Na19Ag4InGe8Se28 (space group P-1) / HSEsol / theoretical electronic band gap E_g with SOC included 1.64 eV / ρ 4.11 g/cc / energy relative to the most stable decomposition products 23 meV per atom
(102)-oriented MgSiB₂ surface (space group No. 131) / DFT-r2SCAN / electron work function 3.72 eV
GdCrO₃ (gadolinium chromite) (space group No. 62) / BEEF-vdW / volume 11.5 Å^3/atom [measured: volume = 11.13 Å³/atom (diffraction)]
(001)-oriented TaNi₂Pd surface (space group No. 11) / RPBE (remark: on (001), next to Ta) / activation barrier E_a for dissociating gaseous H₂ on the surface, calculated with the RPBE functional 0.34 eV / H₂ dissociation TS energy (RPBE) 0.34 eV
NaY2TiO5Cl (space group P4/nmm) / r²SCAN+rVV10 / ρ 4.36 g/cc / energy relative to the most stable decomposition products 108 meV per atom / E_coh per atom 6.39 eV/atom
Sn₂Ge₂O₇ (space group No. 2) / DFT-r2SCAN / volume 13.6 Å^3/atom
Sc₅ZrN₄ (space group No. 22) / r²SCAN+rVV10 / formation energy per atom -1.79 eV/atom
(101̄0)-oriented YGa₃Te₆ surface (space group No. 163) / r²SCAN+rVV10 (remark: may be polar) / surface formation energy 0.36 J m⁻²